DFT results

Crystal  Symmetry  Case  lab value  Method  Remark  Result
BaCaGa4O8  Imm2  -  -  DFT-r2SCAN  -  density 4.97 g/cm³; energy above competing phases -9 meV/atom; cohesive energy 5.20 eV/atom
Pt3Rh2Se10  C2/m  -  -  r2SCAN+rVV10  -  volume 20.0 Å³/atom
Ni₃Sc₂  Cmce  -  -  DFT-r2SCAN  -  bulk modulus 130 GPa
orthorhombic B₂Ru  -  -  bulk modulus = 281 GPa (X-ray diffraction under pressure)  DFT-PBEsol  -  bulk modulus 305 GPa
AgCd₂GaS₄  I4̄2m  -  -  r2SCAN+rVV10  -  formation energy -0.70 eV/atom
MgCd4O5  I-4  -  -  DFT-r2SCAN  -  magnetic moment 0.00 μB/atom
y-O₇Si₂Y₂  -  point defect Hᵢ  -  derived from HSE06, and from the study of a defect (r2SCAN, against HSE06's band edges)  -  formation energy of H⁺ at hydrogen's donor level 2.01 eV
CaBiO3  P21/c  -  -  r2SCAN+rVV10  -  shear modulus 56 GPa; Young's modulus 147 GPa
orthorhombic Ca₂Si  Pnma  -  formation enthalpy = -168 kJ/mol, or -0.5804 eV/atom (powder, 298 K, Knudsen effusion mass spectrometry and microbalance)  r2SCAN+rVV10  -  formation energy -0.56 eV/atom
GaSnSr(101̄4) surface  P6₃/mmc  -  -  DFT-r2SCAN  on (10−14), O next to Sr, H to Ga and Sr  barrier to splitting adsorbed H2O in r2SCAN 0.38 eV; transition-state energy for splitting H2O in r2SCAN -0.403 eV
Ge₂Ni₂Th(105) surface  I4/mmm  spin-unpolarized  -  DFT-r2SCAN  -  work function 3.72 eV
AuBi₂(210) surface  Pa3̄  -  -  DFT-r2SCAN  -  surface energy 0.49 J/m2
Bi₃Rb₂  Immm  -  -  r2SCAN+rVV10  -  shear modulus 12 GPa; Young's modulus 30 GPa
N₃YZr₂(101̄) surface  C2/m  -  -  DFT-r2SCAN  -  surface energy 1.45 J/m2
Ag₃PS₄  Pmn2₁  point defect Hᵢ  -  r2SCAN, against HSE06's band edges  -  defect's donor level, below the conduction-band bottom 1.00 eV; defect's deepest level, from the nearer band edge 1.00 eV; defect's acceptor level, above the valence-band top 1.24 eV; formation energy of interstitial H⁺ at the valence-band top 0.41 eV
SiP2O7  P63/m  -  -  r2SCAN+rVV10  -  magnetic moment 0.00 μB/atom